PuOI (P4/nmm): calculated and measured properties

### Density
| source | value | notes |
|---|---|---|
| lab | 8.46 g/cm³ | tetragonal, 293 K |
| lab | 8.47 g/cm³ | tetragonal |
| DFT (PBEsol) | 8.965 g/cm³ | calculated |
| r2SCAN+rVV10 | 8.64 g/cm³ | calculated |
| rVV10 | 8.593 g/cm³ | calculated |
| rev-vdW-DF2 | 8.922 g/cm³ | calculated |

### Lattice constant c
| source | value | notes |
|---|---|---|
| lab | 9.151 Å | PbFCl type |
| lab | 9.169 Å | diffraction |
| rVV10 | 9.158 Å | calculated |
| rev-vdW-DF2 | 9.091 Å | calculated |

### Lattice constant a
| source | value | notes |
|---|---|---|
| lab | 4.042 Å | PbFCl type |
| lab | 4.034 Å | PbFCl type |
| lab | 4.03 Å | PbFCl type |
| rev-vdW-DF2 | 3.98 Å | calculated |
| rVV10 | 4.041 Å | calculated |

### Volume
| source | value | notes |
|---|---|---|
| lab | 24.97 Å³/atom | diffraction |
| r2SCAN+D3(BJ) | 24.43 Å³/atom | calculated |
| DFT (PBEsol) | 23.89 Å³/atom | calculated |
| rVV10 | 24.93 Å³/atom | calculated |
| DFT (r2SCAN) | 25.83 Å³/atom | calculated |
| rev-vdW-DF2 | 24.01 Å³/atom | calculated |
| r2SCAN+rVV10 | 24.77 Å³/atom | calculated |